{"formula": "Sc₂Ni₂SnTe", "sg": "R3m", "case": "under 3 GPa pressure", "xc": "GW (G0W0@PBE)", "calculated band gap [eV]": 0.52}
{"formula": "Y₂PtPdBi₂", "sg": "R3m", "case": "+2.25% [11-20]/[1-100] shear strain", "xc": "GGA-PBEsol", "mean distance to the nearest neighbour [Å]": 2.854, "shortest distance from Y to its first shell of neighbours [Å]": 2.850, "longest distance from Y to its first shell of neighbours [Å]": 2.896}
{"formula": "aluminium antimonide", "case": "under 0.5 GPa pressure", "lab value": "AlSb (F-43m) at ambient pressure: volume = 28.86 Å³/atom (diffraction)", "xc": "PET-OMat-S (machine-learned potential)", "volume [Å³/atom]": 29.9}
{"formula": "Sr₂CrFeO₅", "sg": "Fmm2", "xc": "PBE+U", "lattice constant a [Å]": 7.862, "lattice constant b [Å]": 8.003, "lattice constant c [Å]": 16.23}
{"formula": "ordered Hf₀.₅Zr₀.₅O₂", "sg": "P-4m2", "case": "lattice fixed to that of HfTiO₄", "xc": "r2SCAN0", "calculated smallest direct gap [eV]": 7.364}
{"formula": "ZnGa₄", "sg": "P4/nbm", "xc": "AM05", "density of states within about 0.2 eV of the Fermi level [states/eV per atom]": 0.351}
{"formula": "rutile vanadium(IV) oxide", "sg": "P4₂/mnm", "case": "biaxially strained by -0.8% in the (100) plane", "lab value": "unstrained VO2 (P42/mnm): volume = 9.77 Å³/atom (diffraction)", "xc": "GGA-PBEsol", "volume [Å³/atom]": 9.6}
{"formula": "ordered Ta₂.₅Nb₀.₅CN₂", "sg": "Cm", "xc": "GGA-PBE", "formation energy [eV/atom]": -0.90}
{"formula": "ScBi₃O₆", "sg": "P-3m1", "xc": "MACE-MPA-0 (machine-learned potential)", "lowest optical phonon at the zone centre (negative if imaginary) [cm⁻¹]": -133.2}
{"formula": "trilithium hexahydroaluminate", "sg": "R-3", "case": "uniaxial [0001] strain of +3%", "lab value": "unstrained Li3AlH6 (R-3): volume = 8.94 Å³/atom (diffraction)", "xc": "PBE+D3(BJ)", "volume [Å³/atom]": 8.4}
{"formula": "ordered W₀.₅Mo₀.₅S₁.₅Se₀.₅", "case": "freestanding sheet, in-plane uniaxial ε = -0.8%, ⊥ shortest lattice translation", "xc": "r²SCAN", "transverse strain in the plane [%]": 0.197}
{"formula": "cadmium monoantimonide", "sg": "Pbca", "case": "biaxially strained by +0.5% in the (001) plane", "lab value": "unstrained CdSb (Pbca): volume = 28.46 Å³/atom (diffraction)", "xc": "PET-OMAD-S (machine-learned potential)", "volume [Å³/atom]": 28.4}
{"formula": "YLiOS", "sg": "P3m1", "xc": "PBE0@PBE", "calculated band gap [eV]": 4.12}
{"formula": "ordered Al₁.₅Ga₀.₅O₃", "sg": "R3", "xc": "PET-MAD-S 1.6 (machine-learned potential)", "volume [Å³/atom]": 8.8}
{"formula": "CaAl2SnO6", "sg": "R32", "xc": "SevenNet-0 (machine-learned potential)", "lowest optical phonon at the zone centre (negative if imaginary) [cm⁻¹]": -201.2}
{"formula": "ScGaAl2O6", "sg": "R3", "xc": "TPSS", "calculated smallest direct gap [eV]": 4.629}
{"formula": "InGaAlP₃", "sg": "P3m1", "xc": "GGA-PBEsol", "remark": "doubtful", "static dielectric constant": 12.6}
{"formula": "AgCuGa₂Se₄", "sg": "I-4", "xc": "GGA-PBEsol", "volume [Å³/atom]": 22.9}
{"formula": "Hf3SiO8", "sg": "Immm", "xc": "r²SCAN", "density [g/cm³]": 8.551, "mean distance to the nearest neighbour [Å]": 1.908}
{"formula": "copper", "case": "under 9 GPa pressure", "lab value": "Cu (Fm-3m) at ambient pressure: volume = 11.83 Å³/atom (diffraction)", "xc": "GGA-PBEsol", "volume [Å³/atom]": 10.7}
{"formula": "Re₆PbGeC₂", "sg": "P4/mmm", "xc": "GGA-PBE", "volume [Å³/atom]": 14.1}
{"formula": "ordered Hf₀.₇₅Zr₀.₂₅", "sg": "Pmm2", "case": "biaxially strained by +2.4% in the (010) plane", "xc": "r²SCAN", "calculated band gap [eV]": 0.00}
{"formula": "ordered NaAlSi₀.₅Ge₀.₅", "sg": "P4mm", "xc": "revPBE", "density of states within about 0.2 eV of the Fermi level [states/eV per atom]": 0.151}
{"formula": "CdI2", "case": "sheet, +1% biaxial strain in its plane", "xc": "WC", "electron effective mass [m_e]": 0.48}
{"formula": "ordered Ge₀.₅Si₀.₅O₂", "sg": "P2₁/c", "case": "uniaxial [001] strain of +1%", "xc": "PET-OMAD-S+D3(BJ) (machine-learned potential)", "volume [Å³/atom]": 8.5}
{"formula": "cubic Sr₂ZnMoO₆", "xc": "DFT-LDA", "calculated smallest direct gap [eV]": 2.259}
{"formula": "ScBN2", "sg": "P-62m", "xc": "DFT-LDA", "remark": "doubtful: it includes the strain energy of another functional's geometry", "formation energy [eV/atom]": -1.16}
{"formula": "ordered Mg₀.₅Zn₀.₅O", "sg": "P4/mmm", "case": "biaxially strained by +3% in the (001) plane", "lab value": "Mg0.5Zn0.5O (alloy): band gap = 4.5 eV (film)", "xc": "GGA-PBEsol", "calculated band gap [eV]": 1.21}
{"formula": "NbMoS₄", "case": "freestanding sheet", "xc": "GGA-PBEsol", "work function [eV]": 6.05}
{"formula": "LaPd₂Ge₂", "sg": "I4/mmm", "case": "under 6 GPa pressure", "xc": "PET-MAD-S 1.6 (machine-learned potential)", "volume [Å³/atom]": 18.3}
{"formula": "ScTaO4", "sg": "Cmmm", "xc": "r2SCAN0", "calculated smallest direct gap [eV]": 5.159}
{"formula": "scandium(III) nitride", "sg": "P6₃mc", "case": "lattice fixed to that of InN", "lab value": "unstrained ScN (Fm-3m): band gap = 0.9 eV", "xc": "GGA-PBEsol", "calculated band gap [eV]": 2.76}